First-principles data

Q: What does HSEsol give for Cs2PbSnBr6 (P4/mmm) (P4/mmm chemical order, 33% hetero-pairs)?
A: The calculated E_g is 1.4 eV.

Q: What does HSE06@PBE give for MgHgSe2 (R3m) ((10-10) biaxial strain, ε_∥ = +2%, ε_⊥ = 0)?
A: The calculated E_g is 1.0 eV.

Task: estimate the rev-vdW-DF2 result for Ti2PtS2Se4 (P3m1) (lattice parameters set to Sn2PtS2Se4 values) (remark: doubtful).
Answer: mean density of states in a window of roughly ±0.2 eV centred on E_F 0.283 states/eV per atom

Q: What does PET-OMat-S (machine-learned potential) give for willemite-II Si3N4 (I-43d)?
A: The E_f is -1.1 eV atom⁻¹.
Measurements on Si3N4 (β, P63) find a formation enthalpy of -852 kJ/mol, or -1.261 eV/atom.

Q: What does PBE give for Sr2MgMoO6 (Fm-3m) (remark: doubtful)?
A: The E_f is -2.6 eV atom⁻¹.

Q: What does r²SCAN give for orthorhombic PbCl2?
A: The unit-cell edge length a is 7.659 Å, the unit-cell edge length b is 4.549 Å, the cell length c is 9.163 Å, the calculated density is 5.786 g/cm3, the nearest-neighbor distance averaged over all atoms is 2.857 Å and the shortest center-to-vertex distance in the Pb coordination polyhedron is 2.835 Å.
In the lab, it shows a = 7.605 Å (compiled crystal data, on the paper's own axes) and a density of 5.85 g/cm³ (cotunnite).

Task: estimate the PBEsol result for tetragonal perovskite PbTiO3 ((001) in-plane biaxial strain of +1.5%).
Answer: out-of-plane strain normal to (001) -3.270 %

Q: What does HSE06@PBE give for Cs2Al2SO3 (R-3m) ((0001) in-plane biaxial strain of +1.5%)?
A: The calculated E_g is 4.5 eV.

Task: estimate the GFN1-xTB (tight binding) result for Pb4SnSe3Te2 (Cm).
Answer: K_0 96 GPa

Q: What does r²SCAN give for CsCl-type NiAl (-0.8% uniaxial deformation along [001])?
A: The atomic volume is 12 Å^3/atom.
Measurements on unstrained NiAl (Pm-3m) find a volume of 11.96 Å³/atom (diffraction).

Q: What does rigid-ion Morse (force field) give for Ba2SrZr3O9 (Cmmm)?
A: The lowest zone-center optical phonon frequency (negative if imaginary) is 72.16 cm-1.

Task: estimate the vdW-DF-C09 result for GaTe (P63mc) (remark: doubtful: the gap is so narrow that the bands may be crossed or inverted).
Answer: calculated min. direct gap 0.437 eV
When GaTe (P63/mmc) is measured, the smallest direct gap is 1.45 eV (film, optical transmission).

Q: What does TPSS give for TiMoN2 (P-6m2)?
A: The E_f is -0.9 eV atom⁻¹.

Task: estimate the rigid-ion Morse (force field) result for Sr2TiSnO6 (I4/m) (-1.6% uniaxial strain along [001]) (remark: doubtful).
Answer: energy difference ΔE with respect to the unstrained lattice 2.164 meV atom⁻¹ and σ (uniaxial, tension positive) -3.469 GPa

Task: estimate the PBE result for wurtzite InSb (P63mc).
Answer: atomic volume 36 Å^3/atom
In experiments on InSb (F-43m), the volume is 34.12 Å³/atom (diffraction).

Q: What does HSE06@PBE give for a sheet of GaSbSe2Te (remark: doubtful)?
A: The valence band maximum below the vacuum level is 5.5 eV.

Task: estimate the PBE+rVV10L+U result for TiTa3O8 (P4/mmm).
Answer: mean density of states in a window of roughly ±0.4 eV centred on E_F 0.660 states/eV per atom, DOS spin polarization near E_F 32.06 % and maximum site-projected spin moment 1.338 Bohr magnetons

Q: What does PBE+D3(BJ) give for Ca4BiI5 (I4/mmm)?
A: The atomic volume is 41 Å^3/atom.

Q: What does LDA give for Rb2WCl6 (Fm-3m)?
A: The mean density of states in a window of roughly ±0.2 eV centred on E_F is 1.289 states/eV per atom.

Q: What does PBE give for Ca3Mg2Ni13 (R-3m)?
A: The unit-cell edge length a is 4.924 Å and the cell length c is 36.11 Å.
When it is measured, a = 4.978, c = 36.18 Å (X-ray diffraction).

Task: estimate the AM05 result for wurtzite AlP (+2.25% [11-20]/[0001] shear strain).
Answer: energy difference ΔE with respect to the unstrained lattice 1.188 meV atom⁻¹ and shear component of the stress tensor 0.823 GPa

Q: What does MACE-MPA-0 (machine-learned potential) give for In3AuSn (Cm) (-1% uniaxial strain along [010]) (remark: doubtful: it relaxed to a cell whose proportions differ from the given one's by over 8%)?
A: The energy difference ΔE with respect to the unstrained lattice is 0.090 meV atom⁻¹ and the σ (uniaxial, tension positive) is -0.099 GPa.

Task: estimate the PBE0@PBE result for LiOH (P4/nmm) (-2.4% uniaxial strain along [110]).
Answer: calculated E_g 6.9 eV

Task: estimate the PBEsol result for Sc2PBr (P4/mmm).
Answer: calculated density 4.633 g/cm3, nearest-neighbor distance averaged over all atoms 2.859 Å, unit-cell edge length a 4.691 Å, cell length c 3.270 Å and avg. 1NN shell distance (Sc site) 2.958 Å